Computed values

WC predicts that NiSn₂ (Fm-3m) has a density of states N(E) averaged over approximately EF ± 0.2 eV of 0.410 states/eV per atom and a ⟨vF⟩ of 8.364 10⁵ m/s.
PET-OMat-S (machine-learned potential) predicts that NaAg₄Cl₅ (I4/mmm) has a formation energy from the elements of -0.85 eV per atom.
r2SCAN predicts that Hf2N (R-3m) has a volume of 15.4 Å³/atom.
PET-OMAD-S (machine-learned potential) gives PbCdSn₂Se₄ (P2/m) (-0.8% biaxial strain in the (001) plane) a strain energy per atom of 0.516 meV/atom and an average in-plane stress (σxx + σyy)/2 (tensile > 0) of -0.401 GPa.
r2SCAN predicts that LaCuOTe (P4/nmm) (remark: without LO-TO splitting) has a highest Γ-point phonon frequency of 409 cm⁻¹.
PBEsol predicts that HfSn₃O₈ (Pm) has a lowest zone-centre optic mode frequency (negative when imaginary) of 43.80 cm⁻¹, an average electronic part of the relative permittivity of 4.200 and a polarization-averaged long-wavelength refractive index of 2.049.
PBEsol gives Ca₂Pd₂In (Immm) a volume of 22.3 Å³/atom.
r2SCAN predicts that TiMoN₂ (P-6) has a density of states N(E) averaged over approximately EF ± 0.4 eV of 0.180 states/eV per atom.
LDA gives ZrTaPd₁₀ (C2/m) (remark: doubtful: it includes the strain energy of another functional's geometry) a formation energy from the elements of -0.51 eV per atom.
PET-MAD-S 1.6 (machine-learned potential) predicts that BaInAs (P3m1) has a formation energy from the elements of -0.90 eV per atom.
LDA gives ScVO₄ (Cmcm) a volume of 12.4 Å³/atom. In experiments on ScVO4 (I41/amd), the volume is 11.72 Å³/atom (diffraction).
r2SCAN gives Cu₂HgZrSe₂Te₂ (Fmm2) (-1% biaxial strain in the (100) plane) a strain energy per atom of 1.364 meV/atom and an average in-plane stress (σxx + σyy)/2 (tensile > 0) of -0.798 GPa.
MACE-MPA-0 (machine-learned potential) gives MgCd₂Zn₃Te₆ (P3m1) a GH of 15.18 GPa, a Hill-averaged Young's modulus of 40.29 GPa, a stiffness matrix element C11 of 62.55 GPa, a stiffness matrix element C12 of 28.33 GPa, a stiffness matrix element C13 of 23.70 GPa and a stiffness matrix element C33 of 72.48 GPa.
HSE06 gives Zn₅S₃Se₂ (Cm) an avg. distance from Zn to its 4 NNs of 2.397 Å.
SG4 gives SrYAu2Zn2 (C2/m) a volume of 22.3 Å³/atom.
LAK predicts that HfVF₆ (Fm-3m) has a maximum atom-resolved spin moment of 2.681 Bohr magnetons.
r2SCAN predicts that ScY₂N₃ (Immm) has a lowest zone-centre optic mode frequency (negative when imaginary) of 60.52 cm⁻¹.
PBEsol predicts that Co₄AlIn₂Ge (Pmmm) (+4.5% biaxial strain in the (001) plane, other dimensions held) has a calculated E_gap of 0.00 eV.
r2SCAN predicts that ScHfCo4 (F-43m) has a density of states N(E) averaged over approximately EF ± 0.2 eV of 1.060 states/eV per atom, a ħω_p (directional average) of 3.250 eV and a (ρλ)_avg over directions of 11.13 10⁻¹⁶ Ω m².
PET-MAD-S 1.6 (machine-learned potential) gives rutile PbO₂ a volume of 14.2 Å³/atom. As measured, it has a volume of 13.88 Å³/atom (diffraction).
HSE06 predicts that Sr₃CaN₂Cl₂ (R-3m) has a calculated E_gap of 2.35 eV.
PBEsol predicts that B7NP6 (R3) has a static εr of 9.6.
vdW-DF-cx gives 2H-WTe₂ (-0.8% uniaxial strain along [0001]) a lowest zone-centre optic mode frequency (negative when imaginary) of 29.77 cm⁻¹.
TASK predicts that Sr₂AuP (R3m) has an electron effective mass of 0.46 mₑ.